Mn2ZrSnO6 [R3] by MS2 (remark: not the ground state) -> theoretical electronic band gap 1.14 eV
cubic BaTiO3 [Pm-3m] by DFT (PBE) -> theoretical electronic band gap 1.70 eV [measured: band gap 3.41 eV (thermal gap from high-temperature equilibrium conductivity (above 600 C), conductivity minimum vs PO2)]
ThCd$_3$, slab cut parallel to the (0001) plane, ≈10 Å thick, Cd → Zn substitution at the outermost Cd sites by r2SCAN+SOC (remark: doubtful) -> density of states within about 0.2 eV of the Fermi energy 0.530 states/eV per atom
YScAl2N4 [R-3m], (11-20) surface, 4.7 Å film by DFT (PBEsol) -> ionization potential (IP) 3.51 eV
alpha-Li$_3$N, point defect v$_{N}$[0], cell size N$_{atoms}$ = 32 by hybrid DFT (HSE06) (remark: doubtful) -> total magnetization of the cell 0.250 μB, largest single-site spin moment (m$_{max}$) 0.035 μB
BaCl2, (110) film, about 10 Å thick, with Ca for the outermost Ba by HSE06@PBE -> EA 1.90 eV
ordered SnSe$_{0.5}$S$_{1.5}$ [P1, triclinic] by DFT (r2SCAN) (remark: doubtful) -> hole eff. mass (directional harmonic avg.) 0.669 m_0
willemite-II Si$_3$N$_4$, point defect C$_{N}$, 1 of 16 replaced by DFT (PBEsol) -> cell parameter a 6.483 Å, avg. dopant–NN distance (3 neighbors) 1.823 Å, change in cell volume per atom 1.185 %
Cu3In2AlO6 [C2/m], neutral Al-on-Cu antisite (4-fold site), 36-atom cell by PBEsol0 (remark: doubtful) -> theoretical largest E$_g$ near the Fermi energy 1.250 eV
Bi$_3$SbO$_4$Br$_4$, 2D sheet by DFT (PBEsol) (remark: doubtful) -> ionization potential (IP) 6.46 eV
ordered Sc$_{0.5}$In$_{0.5}$N [P3m1, trigonal], (11$\bar{2}$0)-oriented surface, 3.6 Å thick film by B3LYP+D3(BJ)-ATM -> EA 2.43 eV
Te5Se [P2] by PBE+D3 -> mean atomic volume 32.0 Å³ per atom
Sn2PbGeSi8 [Cm] by GFN1-xTB (tight binding) -> B$_0$ 69 GPa
beta-Ag$_2$Te, (010)-oriented surface, 6.6 Å thick film by DFT (LDA) -> EA 4.52 eV
YSc$_2$N$_3$ [Cmcm, orthorhombic], (001)-oriented surface, 11.7 Å thick film by BLYP (remark: doubtful: it includes the strain energy of another functional's geometry) -> surface energy 0.75 J m-2
Zr2PdZn, (110) film, about 10 Å thick, with Au for the outermost Pd by DFT (PBEsol) -> electron work function 4.39 eV
Ge2SSe [Pmc21], sheet, 2 layers by DFT (LDA) -> theoretical electronic band gap 1.09 eV [measured: bulk Ge2SSe (alloy, Pnma): band gap 1.28 eV (optical absorption)]
InAlO3 [P63/mmc], (10-10) surface, 5.6 Å film by hybrid DFT (HSE06) -> EA 4.01 eV
SrPt2 [Fd-3m], Ga substituting for Pt, 1 in 16 by DFT (PBE) -> substitution energy E$_{sub}$ 0.02 eV
WSSe [Pm, monoclinic], point defect Cl$_{S}$ (site 4 of 4), 25% Cl-doped by r2SCAN+D3(BJ) -> cell parameter a 5.571 Å, unit cell dimension b 3.232 Å, c-axis length 12.92 Å, avg. dopant–NN distance (3 neighbors) 2.552 Å, change in cell volume per atom 0.593 %
rock salt CsBr [Fm$\bar{3}$m, cubic], (001)-oriented surface, 7.2 Å thick film by DFT (PBEsol) -> mean NN distance 3.525 Å, slab thickness between the outermost nuclei 3.534 Å, min. internuclear distance 3.525 Å
K2MgH2F2 [I4/mmm] by HSE06@PBE -> theoretical lowest direct band-gap energy E$_{dir}$ 6.054 eV
Na$_2$SbPN$_4$ [I$\bar{4}$, tetragonal] by DFT (LDA) -> ΔH$_f$ -0.60 eV/atom
ordered W$_{0.6}$Mo$_{0.4}$N [Cm, monoclinic] by DFT (PBEsol) -> ΔH$_f$ -0.38 eV/atom